{"formula": "SnGeO4", "sg": "Cmmm", "case": "neutral O vacancy (next to 1 Ge and 2 Sn), 24-atom cell", "xc": "HSE06@PBE", "theoretical widest band gap in the vicinity of the Fermi level [eV]": 2.467, "theoretical E_gap (HOMO-LUMO) [eV]": 2.467}
{"formula": "rocksalt scandium mononitride", "case": "(110) slab, 6.4 Å slab", "xc": "LDA", "CBM depth below vacuum [eV]": 2.99}
{"formula": "manganese cobalt silicide MnCoSi", "sg": "Pnma", "case": "(010) slab, 7.1 Å slab", "xc": "LDA", "work function Φ [eV]": 5.02}
{"formula": "In2TeS2", "sg": "Cc", "xc": "PBEsol", "compression modulus [GPa]": 24}
{"formula": "titanium vanadium silicide TiVSi₄", "sg": "Amm2", "case": "(010) slab, 7.0 Å slab", "xc": "PBE", "average nearest-neighbor distance [Å]": 2.454, "slab thickness d between the centres of the outermost atoms [Å]": 5.657, "shortest interatomic contact [Å]": 2.376}
{"formula": "Cr1 H2 O2", "sg": "Cmc2₁", "xc": "r²SCAN+rVV10", "remark": "not the ground state", "maximum local spin moment [μB]": 3.030}
{"formula": "dinickel silicide (Ni₂Si)", "sg": "Pnma", "case": "(010) slab, 3.7 Å slab", "xc": "PBEsol", "average nearest-neighbor distance [Å]": 2.336, "slab thickness d between the centres of the outermost atoms [Å]": 2.308, "shortest interatomic contact [Å]": 2.288}
{"formula": "Al1 O14 Sc2 Si4 Y1", "sg": "C2", "xc": "r2SCAN", "mean atomic volume [A^3/atom]": 11.4}
{"formula": "Ag-Pd-Sn compound Ag₂PdSn", "sg": "Pmn2₁", "xc": "PET-MAD-S 1.6 (machine-learned potential)", "mean atomic volume [A^3/atom]": 17.7}
{"formula": "Y2NiPtSb2", "sg": "P-4m2", "xc": "SevenNet-l3i5 (machine-learned potential)", "mean atomic volume [A^3/atom]": 22.9}
{"formula": "ordered GaTe₀.₅Se₀.₅", "sg": "P3m1", "case": "2D form, layer count 1", "xc": "PBE+D3(BJ)", "energy of cleavage [J/m^2]": 0.31}
{"formula": "Al5 Ga1 N3 P3", "sg": "Cm", "case": "scandium at the aluminum position (site 1 of 5), 1 of 15 replaced", "xc": "LDA", "theoretical widest band gap in the vicinity of the Fermi level [eV]": 0.283, "theoretical E_gap (HOMO-LUMO) [eV]": 0.283}
{"formula": "Pd3In2PCl", "sg": "R3m", "case": "neutral In-on-Cl antisite, 28-atom cell, from the pure elements", "xc": "PBEsol", "formation energy E_f [eV]": 0.82}
{"formula": "manganese cobalt fluoride MnCoF₄", "case": "(100)-cut slab, ~10 Å slab cut parallel to {110} of the tetragonal parent structure, with H occupying the outermost F sites", "xc": "PBE+U", "maximum local spin moment [μB]": 4.591}
{"formula": "indium(III) arsenide (InAs)", "case": "(110) slab, 6.6 Å slab", "xc": "HSE06+D3(BJ)", "theoretical min. direct gap [eV]": 1.433, "experiment": "bulk InAs (F-43m): band gap = 0.35 eV (bulk)"}
{"formula": "ordered Sn₀.₂₅Ge₁.₇₅C", "sg": "Cm", "case": "antimony at the germanium position (site 1 of 7), 1 of 21 replaced", "xc": "GFN1-xTB (tight binding)", "D(E) averaged from about 0.4 eV below to about 0.4 eV above EF [states/eV per atom]": 0.064}
{"formula": "rocksalt rubidium fluoride", "sg": "Fm-3m", "xc": "HSE06@PBE", "theoretical min. direct gap [eV]": 7.888, "experiment": "band gap = 10.3 eV (rock salt, mostly low-temperature values)"}
{"formula": "As1 P1 Sn1 Zn1", "sg": "R3m", "xc": "PET-OMAD-S (machine-learned potential)", "C44 [GPa]": 26.87}
{"formula": "demicheleite-(I) (BiSI)", "sg": "Pnma", "case": "(010) surface, 6.3 Å film", "xc": "PBE0@PBE", "CBM depth below vacuum [eV]": 3.49, "experiment": "BiSI (Pnma): electron affinity = 4.3 eV (film, nanostructure, UPS ionisation energy minus optical gap)"}
{"formula": "zirconium iron palladium silicide ZrFePdSi₂", "sg": "I-4m2", "case": "(100) slab, 3.9 Å slab", "xc": "PET-OMat-S (machine-learned potential)", "γ_surf [J/m^2]": 1.81}
{"formula": "ordered Zr₀.₅Ti₀.₅GeSi", "sg": "F222", "xc": "r²SCAN+rVV10", "remark": "doubtful: it includes the strain energy of another functional's geometry", "E_form [eV atom⁻¹]": -0.47}
{"formula": "Nb3WSi8", "sg": "Immm", "case": "neutral Nb vacancy (site 1 of 2), 36-atom cell, from the pure elements", "xc": "r2SCAN", "formation energy E_f [eV]": 4.70}
{"formula": "cesium copper fluoride Cs₂CuF₆", "sg": "Fm-3m", "case": "rubidium at the cesium position, with 12.5% rubidium", "xc": "LDA", "net μ_spin per cell [μB]": 0.000, "maximum local spin moment [μB]": 0.000}
{"formula": "WSTe", "sg": "P-3m1", "case": "sheet, 1 layer", "xc": "LDA", "remark": "doubtful", "CBM depth below vacuum [eV]": 4.70}
{"formula": "NaCl-type thallium(I) iodide", "case": "(110) slab, 15.1 Å slab", "xc": "PBE0@PBE", "CBM depth below vacuum [eV]": 2.46, "experiment": "TlI (Cmcm): electron affinity = 3 eV (p-type)"}
{"formula": "dimanganese antimonide (Mn₂Sb)", "sg": "P4/nmm", "case": "(100) slab, 3.9 Å slab", "xc": "MACE-MPA-0 (machine-learned potential)", "remark": "not the ground state", "γ_surf [J/m^2]": 1.02}
{"formula": "ordered Mg₀.₅Zn₀.₅S₀.₅Se₀.₅", "sg": "P3m1", "case": "(11-20) slab, 4.0 Å slab", "xc": "HSE06@PBE", "theoretical electronic band gap [eV]": 4.10}
{"formula": "ordered AlAs₀.₅Sb₀.₅", "sg": "R3m", "case": "(11-20) slab, 8.4 Å slab", "xc": "PBE", "CBM depth below vacuum [eV]": 4.21}
{"formula": "Ag2S", "sg": "Cmcm", "case": "neutral Ag interstitial, under -1% of biaxial strain in the (001) plane, 24-atom cell", "xc": "PBEsol", "largest displacement of a host atom [Å]": 1.973}
{"formula": "Sn4Si4C5Ge3", "sg": "Pm", "xc": "PBEsol", "D(E) averaged from about 0.4 eV below to about 0.4 eV above EF [states/eV per atom]": 0.160}
{"formula": "copper diselenide (CuSe₂)", "sg": "Pa-3", "case": "(001) slab, 6.0 Å slab", "xc": "PBE", "remark": "doubtful: it includes the strain energy of another functional's geometry", "γ_surf [J/m^2]": 0.10}
{"formula": "Al8AsPSb6", "sg": "Amm2", "xc": "LDA", "remark": "doubtful", "mh* (harmonic average over directions) [m₀]": 0.342}